SnGe₃C₂ [P3m1, No. 156], +1.6% isotropic strain within the (0001) plane
functional: r2SCAN
remark: without LO-TO splitting
highest phonon wavenumber at q = 0 (without LO–TO splitting): 654 cm⁻¹

chalcopyrite zinc silicon arsenide [I4̄2d, No. 122], at 1.5 GPa
functional: HSE06
computed energy band gap: 1.8 eV
experiment: ZnSiAs2 (chalcopyrite, I-42d) at ambient pressure: band gap = 1.7 eV (298 K)

SrCaAgP (strontium calcium silver phosphide) [F4̄3m, No. 216]
functional: MACE-MPA-0 (machine-learned potential)
formation energy from the elements: -0.6 eV/atom

delafossite YCuO₂ [R3̄m, No. 166]
functional: PBEsol+U
remark: without LO-TO splitting
highest phonon wavenumber at q = 0 (without LO–TO splitting): 655 cm⁻¹

Ag₄Cl₃Br [Pm3̄m, No. 221]
functional: PBEsol
volume per atom: 21 Å^3/atom

Mg2SiTe4 [I-42m]
functional: r2SCAN
remark: doubtful
directional harmonic mean hole mass ⟨1/m_h*⟩⁻¹: 0.973 m0

ScSe [P63/mmc]
functional: rSCAN
D(E) averaged from about 0.2 eV below to about 0.2 eV above E_F: 0.470 states/eV per atom

In₃Al₂As₃P₂ [R3m, No. 160]
functional: rev-vdW-DF2
CBM effective mass: 0.05 m0

TiAlSb (titanium aluminum antimonide) [P4/nmm, No. 129]
functional: PET-OMat-S (machine-learned potential)
remark: without LO-TO splitting
highest phonon wavenumber at q = 0 (without LO–TO splitting): 311 cm⁻¹

sodium telluride (Na₂Te) [P4/nmm, No. 129]
functional: DD-RSH-CAM
computed smallest valence-to-conduction band gap at the same k-point: 2.865 eV

LiGaSe2 [I-42d]
functional: rSCAN
volume per atom: 23 Å^3/atom
experiment: LiGaSe2 (Pna21): volume = 22.98 Å³/atom (diffraction)

HfZr4Au [P4/mmm]
functional: r2SCAN
computed energy band gap: 0.0 eV

sulfuryl chloride (SO₂Cl₂) [Fdd2, No. 43], at 4 GPa
functional: vdW-DF-cx
computed energy band gap: 3.3 eV

TiNbMoGe (titanium niobium molybdenum germanide) [P4mm, No. 99]
functional: PET-OMat-S (machine-learned potential)
formation energy from the elements: -0.3 eV/atom

InSnSb (indium tin antimonide) [P3m1, No. 156]
functional: HSE06
softest optical mode frequency at q = 0 (negative if unstable): 73.09 cm⁻¹

Ba-Ni-Ag compound BaNi₃Ag₂ [P6/mmm, No. 191]
functional: TM
D(E) averaged from about 0.2 eV below to about 0.2 eV above E_F: 0.921 states/eV per atom

MgY₃O (magnesium yttrium oxide) [Pm3̄m, No. 221]
functional: N12
D(E) averaged from about 0.2 eV below to about 0.2 eV above E_F: 0.652 states/eV per atom
Voigt–Reuss–Hill shear modulus: 58.75 GPa
polycrystalline Young's modulus (Hill): 139.8 GPa
single-crystal elastic constant C11: 131.4 GPa
single-crystal elastic constant C12: 46.87 GPa
single-crystal elastic constant C44: 73.24 GPa

Ag₂Pb₂S₃ (silver lead sulfide) [C2/m, No. 12], lattice parameters set to Na₂Pb₂S₃ values
functional: GW (G0W0@r2SCAN)
computed smallest valence-to-conduction band gap at the same k-point: 1.546 eV

Zr₃S₄Te₂ [P3m1, No. 156], -2% isotropic strain within the (0001) plane
functional: r2SCAN+D3(BJ)
remark: without LO-TO splitting
highest phonon wavenumber at q = 0 (without LO–TO splitting): 344 cm⁻¹

Mg5ZnSSe2Te3 [Pm]
functional: r2SCAN+D4
directional harmonic mean hole mass ⟨1/m_h*⟩⁻¹: 0.707 m0

Ba₂CuPtGe₆ (barium copper platinum germanide) [Amm2, No. 38]
functional: r2SCAN
ρ: 7.502 g/cm^3
⟨d_NN⟩: 2.710 Å
unit-cell edge length a: 6.482 Å
cell length b: 6.473 Å
unit cell dimension c: 10.22 Å
average distance from the Pt site to its 5 nearest neighbors: 2.537 Å

ScLiS₂ (scandium lithium sulfide) [R3̄m, No. 166]
functional: r2SCAN+D3(BJ)
computed smallest valence-to-conduction band gap at the same k-point: 2.816 eV

NiAs-type aluminum phosphide, at 4 GPa
functional: MACE-MPA-0 (machine-learned potential)
remark: without LO-TO splitting
highest phonon wavenumber at q = 0 (without LO–TO splitting): 311 cm⁻¹

RuPdNi2Si2 [P4mm]
functional: HSE06
bulk modulus K: 232 GPa

Au₂Ga₂SSe₃ [C2, No. 5]
functional: WC
computed energy band gap: 0.4 eV

MgLi₂SiSe₄ [Pmn2₁, No. 31]
functional: PBEsol
static ε_r: 7

Ca3Zn3BiAs2H3 [R3], on the lattice of Ca3Zn3BiSb2H3
functional: PBEsol
remark: without LO-TO splitting
highest phonon wavenumber at q = 0 (without LO–TO splitting): 1284 cm⁻¹

Li3Cl2At [Imm2], +2.4% biaxial strain in the (001) plane, other dimensions held
functional: HSE06
computed smallest valence-to-conduction band gap at the same k-point: 4.204 eV

MgTiO3 [Pm-3m]
functional: HSE06+BSE
remark: doubtful: the reference from which the result counts may be unsound
binding energy E_b of the lowest-energy direct exciton: 0.366 eV

ZnCN2 [I-42d], -1% uniaxial strain along [110]
functional: r2SCAN+D3(BJ)-ATM
computed smallest valence-to-conduction band gap at the same k-point: 4.269 eV

Cu₂InAlS₄ (copper indium aluminum sulfide) [I4̄2m, No. 121]
functional: HSE06
computed smallest valence-to-conduction band gap at the same k-point: 1.793 eV

Zn3HgS4 [Cmmm]
functional: PBEsol
volume per atom: 17 Å^3/atom